Calculated properties

| crystal | space group | system | method | atomic volume [Å3/atom] | measured |
|---|---|---|---|---|---|
| GaTaO4 | C2 | - | MACE-MPA-0 (machine-learned potential) | 17 | - |
| AgNbS3 | R3c | +2.4% uniaxial strain along [1-100] | MACE-MPA-0+D3(BJ) (machine-learned potential) | 20 | - |
| Nb4ZrCN4 | R3m | at 7.5 GPa | DFT-PBE | 11 | - |
| BiSbSTe2 | Pm | - | MACE-MPA-0 (machine-learned potential) | 33 | - |
| L10 NiCu | - | - | DFT-PBEsol | 11 | - |
| Mg2NiF6 | P4_2/mnm | - | PBE+U | 11 | - |
| ErPt5 | P6/mmm | -0.8% [11-20] uniaxial strain | MACE-MPA-0 (machine-learned potential) | 18 | - |
| Cd3PAs | Pmm2 | - | PET-OMAD-S (machine-learned potential) | 24 | - |
| Pb3ZnSnS5 | I4mm | - | DFT (LDA) | 23 | - |
| ordered GaP0.25Sb0.75 | Pmm2 | - | PET-MAD-S 1.6 (machine-learned potential) | 27 | - |
| TiVC2 | Imma | - | DFT-PBEsol | 9 | - |
| rutile germanium(IV) oxide | P4_2/mnm | biaxial ε_∥ = +2.4%, (001) plane | rigid-ion Morse (force field) | 10 | unstrained GeO2 (P42/mnm): volume = 9.26 Å³/atom (diffraction) |
| Sc2O2Te | I4/mmm | - | DFT-PBEsol | 16 | - |
| Sr2HfPbO6 | P4/m | - | MACE-MPA-0 (machine-learned potential) | 15 | - |
| ScZnTlC2 | P-4m2 | pressurized to 5 GPa | RPBE | 17 | - |
| RbF | P63/mmc | - | DFT (LDA) | 24 | RbF (Fm-3m): volume = 22.43 Å³/atom (diffraction) |
| In4Ga3As7 | R3m | biaxial ε_∥ = -3%, (0001) plane | SevenNet-l3i5+D3(BJ) (machine-learned potential) | 25 | - |
| calcite-type vanadium(III) borate | - | - | CHGNet 0.3.0 (machine-learned potential) | 9 | volume = 8.64 Å³/atom (diffraction) |
| Ni | Fm-3m | - | DFT-PBEsol | 10 | volume = 10.94 Å³/atom (293 K, diffraction) |
| white tin (elemental tin) | - | - | PET-OMat-S (machine-learned potential) | 28 | volume = 27.06 Å³/atom (298 K, diffraction) |
| ordered Ge0.5Si0.5O2 | P-42_1m | biaxial ε_∥ = +1.2%, (100) plane | PET-OMat-S (machine-learned potential) | 9 | - |
| Pb3SnO4 | P4mm | - | rev-vdW-DF2 | 20 | - |
| ordered Sr0.5Ca0.5HfO3 | Fm-3m | - | MACE-MPA-0 (machine-learned potential) | 14 | - |
| Mg2C | Fm-3m | -1.2% uniaxial strain along [001] | DFT-PBEsol | 13 | - |